DFT results

| crystal | symmetry | system | functional | remark | result | experiment |
|---|---|---|---|---|---|---|
| Al₂NP(112̄0) surface | P3m1 | d_slab = 6.9 Å | DFT (PBEsol) | - | mean nearest-neighbour distance 1.969 angstrom; film thickness measured between the outermost atomic centers 6.375 angstrom; smallest interatomic separation 1.815 angstrom | - |
| beta-Si₃N₄(0001) surface | - | d_slab = 5.9 Å | RPBE | doubtful: it includes the strain energy of another functional's geometry | surface formation energy 2.39 J/m² | Si3N4 (phase not stated): mean surface energy = 1.8 J/m² (clean powder) |
| FeOCl-type ZrNBr | - | ultrathin sheet, 2-layer slab | DFT (LDA) | - | ionisation energy 6.63 eV | - |
| Na₂AgCuO₄ | P1̄ | nitrogen on the oxygen site (NO) (site 2 of 2), 1 of 12 replaced | SCAN | - | M_tot per cell 1 Bohr magnetons; largest atomic spin magnetic moment 0.657 Bohr magnetons | - |
| alpha-Ta(110) surface | - | d_slab = 7.0 Å | DFT (PBE) | - | surface formation energy 2.38 J/m² | Ta (Im-3m): mean surface energy = 2.5 J/m² (solid-vapor, at the melting point) |
| Pt₃In₇ | Im3̄m | cadmium on the indium site (CdIn) (4-fold site), 1 of 28 replaced | DFT (PBEsol) | doubtful | substitutional energy 0.29 eV | - |
| beta-Lu₂Si₂O₇(110) surface | - | d_slab = 10.6 Å | DFT (PBEsol) | - | mean nearest-neighbour distance 1.737 angstrom; film thickness measured between the outermost atomic centers 9.575 angstrom; smallest interatomic separation 1.628 angstrom | - |
| β-Ge₃N₄(0001) surface | P6₃/m | d_slab = 4.7 Å | HSE06@PBE | - | calculated energy gap 1.34 eV | - |
| HfZr2N3 | P-3m1 | (10-10) surface, 11.2 Å film | DFT (PBE) | - | mean nearest-neighbour distance 2.181 angstrom; film thickness measured between the outermost atomic centers 9.881 angstrom; smallest interatomic separation 2.029 angstrom | - |
| Ga₃BAs₄ | P4̄3m | carbon on the arsenic site (CAs), 1 of 16 replaced | PET-OMat-S (machine-learned potential) | - | substitutional energy 1.65 eV | - |
| Nb2MoCN2 | P-6m2 | In substituting for Mo, 1 in 4 | SCAN | - | DOS within ~0.4 eV of EF 0.358 states/eV per atom | - |
| In₂Ga₂AlSb₅(112̄0) surface | R3m | d_slab = 6.8 Å | revTPSS | doubtful: it includes the strain energy of another functional's geometry | surface formation energy 0.44 J/m² | - |
| Fe8CN | Fm-3m | - | MACE-MPA-0 (machine-learned potential) | - | bulk modulus B0 225 GPa | - |
| alpha-PbO2-type SnO₂ | Pbcn | - | HSE06@PBE | - | calculated direct band gap 3.133 eV | SnO2 (Pbcn): band gap = 3.74 eV (film, optical transmission) |
| alpha-SnSe | Pnma | neutral Sn vacancy, 32-atom cell | rVV10 | doubtful: the cells may differ in a second way, such as a distortion that only some of them made, so their differences needn't come from the stated change | mean outward NN displacement Δr around the defect 0.532 angstrom; largest atomic shift in the host crystal 1.243 angstrom | - |
| SnSi₄GeN₈ | Pm | - | PET-OMat-S+D3(BJ) (machine-learned potential) | - | polycrystalline longitudinal sound velocity 8.229 km s⁻¹; transverse sound velocity vt of the polycrystalline aggregate 4.250 km s⁻¹; Debye temperature from elastic constants 623.9 K | - |
| NbWSi₄(100) surface | C2/m | d_slab = 16.1 Å | DFT (PBE) | - | mean nearest-neighbour distance 2.601 angstrom; film thickness measured between the outermost atomic centers 14.47 angstrom; smallest interatomic separation 2.542 angstrom | - |
| WOSe | P-6m2 | Nb substituting for W (next to 6 O), 25% Nb | rev-vdW-DF2 | - | a 3.067 angstrom; cell length c 11.63 angstrom; ⟨dNN⟩ (dopant site, 6-fold coordination) 2.123 angstrom; relative change in volume per atom 0.524 % | - |
| TaC | Immm | - | DFT (PBEsol) | - | DOS within ~0.4 eV of EF 0.311 states/eV per atom; free-carrier plasma energy averaged over all directions 8.316 eV; orientation-averaged ρλ product 6.913 10⁻¹⁶ Ω m² | TaC (Fm-3m): plasma energy = 7.9 eV (fit to optical phase data) |
| InGa₄Sb₅ | Cm | zinc on the gallium site (ZnGa) (site 3 of 4), x_Zn = 25% | DFT (LDA) | - | calculated ε(lowest unoccupied) − ε(highest occupied) 0.000 eV | - |
| AuCu3-type YIn₃ | Pm3̄m | neutral yttrium vacancy (VY), In-rich environment, 32 atoms per supercell | AM05 | doubtful: it includes the strain energy of another functional's geometry | formation enthalpy 0.63 eV | - |
| akimotoite (MgSiO₃) | R3̄ | gold on the magnesium site (AuMg), 1 of 14 replaced | DFT (r2SCAN) | - | substitutional energy 8.94 eV | - |
| LiCo₃O₆ | C2/m | neutral cobalt vacancy (VCo) (site 1 of 2), 30-atom cell, chemical potentials of the pure elements | WC | doubtful: it includes the strain energy of another functional's geometry | formation enthalpy 4.05 eV | - |
| HfTiSi₂ | Pmc2₁ | neutral titanium vacancy (VTi), 32-atom cell, chemical potentials of the pure elements | rSCAN | doubtful: it includes the strain energy of another functional's geometry | formation enthalpy 3.51 eV | - |
| Sc₃InN₄ | P4/mmm | - | DFT (PBEsol) | - | calculated largest gap near EF 0.266 eV; calculated ε(lowest unoccupied) − ε(highest occupied) 0.266 eV | - |
| 4H-SnSe₂ | - | ultrathin sheet, 5-layer slab | HSE06@PBE | doubtful | electron affinity (EA) 5.28 eV | SnSe2 (P-3m1): electron affinity = 5.18 eV (n-type) |
| Ni₂GaSb(100) surface | Pmn2₁ | d_slab = 7.3 Å | DFT (PBEsol) | - | mean nearest-neighbour distance 2.406 angstrom; film thickness measured between the outermost atomic centers 6.592 angstrom; smallest interatomic separation 2.367 angstrom | - |
| Li₂LuBiS₄ | C2/m | - | DFT (PBEsol) | - | bulk modulus B0 51 GPa | - |
| CdHgSSe | R3m | neutral selenium vacancy (VSe), 28-atom cell, chemical potentials of the pure elements | DFT (LDA) | - | formation enthalpy 1.45 eV | - |
| AlGaI₆O₁₈ | P3 | - | DFT (PBEsol) | - | bulk modulus B0 40 GPa | - |
| AlInSc₂O₆ | Cm | - | MACE-MPA-0 (machine-learned potential) | - | V/N 12.0 Å^3/atom | - |
| Ba₂ZrNbO₆ | P4/mmm | neutral oxygen vacancy (VO) (next to 1 Nb and 1 Zr), 30-atom host supercell | DFT (PBEsol) | - | mean outward NN displacement Δr around the defect 0.007 angstrom; largest atomic shift in the host crystal 0.055 angstrom | - |